Simulation summary

At the r²SCAN level, β-LuAlB4 shows an average volume per atom of 9.8 Å³ per atom. In experiments on LuAlB4 (Cmmm), the volume is 9.88 Å³/atom (298 K, diffraction).
At the PBE level, K2NiF4-type Rb2ZnF4 (I4/mmm) shows an average volume per atom of 17.7 Å³ per atom.